When the (1 1 1) surface plane of L12-ordered AgCu<sub>3</sub> is calculated with the study of adsorption in the RPA (on RPBE's orbitals and structures), the energy of CO on one atom less that at its best other site, in the RPA is -0.11 eV.

We ran HSE06 hybrid DFT on MgO<sub>3</sub>Zr in R3c and found that its calculated band gap is 6.45 eV.

When the (10-10) surface plane of Zn<sub>3</sub>Zr in P6<sub>3</sub>/mmc is calculated with RPBE, the adsorption energy of H by RPBE is -0.21 eV.

We ran r²SCAN+rVV10 on the (10-13) surface plane of Sc<sub>4</sub>Se<sub>3</sub>Tl in P6<sub>3</sub>/mmc and found that its surface energy is 1.09 J/m².

We ran r²SCAN+rVV10 on the (0 0 1) surface plane of AgCd<sub>2</sub>InSe<sub>4</sub> in I-42m and found that its surface energy is 0.54 J/m².

We ran r2SCAN meta-GGA on the (100) surface of B19 TiPd in Pmma and found that its work function is 4.15 eV.

When BCNa in P6<sub>3</sub>/mmc is calculated with HSE06 hybrid DFT, the calculated band gap is 1.88 eV.

When Re3Pd in Pm-3m is calculated with r2SCAN meta-GGA, the volume is 14.6 Å³ per atom.

When AsRhTi in Pnma is calculated with DFT-LDA, the net magnetic moment is 0.00 μB per atom.

When CuPd<sub>5</sub>Te<sub>8</sub> in F-43m is calculated with r2SCAN meta-GGA, the volume is 25.2 Å³ per atom.

When AgAlHg<sub>2</sub>Te<sub>4</sub> in Pmn2<sub>1</sub> is calculated with HSE06+D3, the calculated band gap is 1.14 eV.

When maricite-type AgMnO<sub>4</sub>V is calculated with r²SCAN+rVV10, the density is 5.41 g/cm³, the energy above competing phases is 79 meV/atom and the cohesive energy is 5.26 eV/atom.

We ran r2SCAN meta-GGA on the (1 1 0) surface plane of Ag<sub>3</sub>AlMg<sub>4</sub> in Im-3m (remark: on the Mg2AgAl side of (110), next to Ag, Al and Mg) and found that its barrier to splitting gaseous H2 in r2SCAN is 0.714 eV, its transition-state energy for splitting H2 in r2SCAN is 0.71 eV and its energy of H2's fragments side by side in r2SCAN is -0.08 eV.

When CsYCdSe3 in Cmcm is calculated with HSE06 hybrid DFT, the calculated least direct gap is 3.14 eV and the calculated band gap with spin-orbit coupling is 3.02 eV. Experimentally, it has an optical gap of 2.54 eV (for light along the 11.1 Å axis, at an unstated temperature, by optical absorption, on a single crystal).

When the (10-10) surface plane of AlLa<sub>3</sub>S<sub>7</sub>Zn in P6<sub>3</sub> is calculated with r2SCAN meta-GGA, the surface energy is 0.63 J/m².

When beta-Mg<sub>2</sub>Si is calculated with r²SCAN+rVV10, the volume is 21.1 Å³ per atom. When Mg2Si (Fm-3m) is measured, the volume is 21.34 Å³/atom (diffraction).

We ran r2SCAN meta-GGA on the (111) surface of LiAg7Cr8Hf8S32 in Fmm2 and found that its surface energy is 0.79 J/m².

When the (1 3 1) surface plane of Bi<sub>2</sub>O<sub>6</sub>Te in Cmce is calculated with band alignment in G0W0 (on r²SCAN's bands) (remark: about 1.7 eV less on a face of like energy; the crystal distorts in a learned potential), the ionisation energy by G0W0 is 7.89 eV, the electron affinity by G0W0 is 4.65 eV and the margin for making oxygen at pH 7 by G0W0 is 2.64 eV.

When LaPtGa2 in Cmcm is calculated with r2SCAN meta-GGA, the density is 9.52 g/cm³, the energy above competing phases is 56 meV/atom, the cohesive energy is 4.78 eV/atom and the states at Fermi level is 0.38 per eV per atom.

When MgO<sub>4</sub>Se in Cmcm is calculated with r²SCAN+rVV10, the net magnetic moment is 0.00 μB per atom.

We ran r2SCAN meta-GGA on S at an interstitial site (S<sub>i</sub>) in Ta<sub>6</sub>V<sub>7</sub> in R-3m and found that its binding energy of one added S atom is 0.39 eV, its volume that one added S atom takes up is 17.6 Å³ and its change of the cell's net moment with one S atom added is 0.00 μB.

We ran r2SCAN meta-GGA on the (2 2 1) surface plane of OReSc<sub>3</sub> in Pm-3m (remark: perhaps lowered by a distortion) and found that its surface energy is 1.59 J/m².

We ran r²SCAN+rVV10 on the (0 1 0) surface plane of K<sub>3</sub>NaO<sub>8</sub>W<sub>2</sub> in C2/c (remark: about 0.5 eV less on a face of like energy) and found that its semilocal electron affinity is 1.74 eV and its semilocal ionisation energy is 7.31 eV.

We ran r2SCAN meta-GGA on CMgN<sub>2</sub> in I-42d and found that its mean surface energy of the equilibrium shape is 0.71 J/m², its share of the equilibrium shape on its main form of face is 40 %, its flatness of the equilibrium shape is 1, its elongation of the equilibrium shape is 2.13, its sphericity of the equilibrium shape is 0.883 and its formation energy of a 5 nm particle is -0.584 eV per atom.